With hybrid DFT (HSE06), we obtain for Ag2Zn3Al3 (R32) (remark: without LO-TO splitting) a maximum zone-center phonon frequency (no LO-TO splitting) of 354 cm^-1.

Calculations on gahnite (ZnAl$_{2}$O$_{4}$) with r2SCAN+D3(BJ) (remark: without LO-TO splitting) yield a maximum zone-center phonon frequency (no LO-TO splitting) of 789 cm^-1. Experiment gives it a highest zone-centre phonon of 758 cm⁻¹ (single crystal, Raman).

Calculations on HgCd3Se3Te (P3m1) (on the lattice of HgZn3Se3Te) with hybrid DFT (HSE06) (remark: without LO-TO splitting) yield a maximum zone-center phonon frequency (no LO-TO splitting) of 234 cm^-1.

With SevenNet-l3i5 (machine-learned potential), we obtain for tetragonal CaAl$_{2}$Te$_{4}$ (P4/nbm) (remark: without LO-TO splitting) a maximum zone-center phonon frequency (no LO-TO splitting) of 355 cm^-1.

With DFT (r2SCAN), we obtain for trigonal GaAl$_{2}$Sb$_{3}$ (P3m1) (2 GPa) (remark: without LO-TO splitting) a maximum zone-center phonon frequency (no LO-TO splitting) of 340 cm^-1.

Calculations on rhombohedral InGaCdO$_{4}$ (R3m) with DFT (r2SCAN) (remark: without LO-TO splitting) yield a maximum zone-center phonon frequency (no LO-TO splitting) of 624 cm^-1.

Calculations on orthorhombic La$_{3}$CuGe$_{3}$ (Imm2) (-1% (001) biaxial strain) with MACE-MPA-0 (machine-learned potential) (remark: without LO-TO splitting) yield a maximum zone-center phonon frequency (no LO-TO splitting) of 212 cm^-1.

Calculations on SrSnS3 (Pnma) (on the lattice of CaSnS3) with DFT (r2SCAN) (remark: without LO-TO splitting) yield a maximum zone-center phonon frequency (no LO-TO splitting) of 363 cm^-1.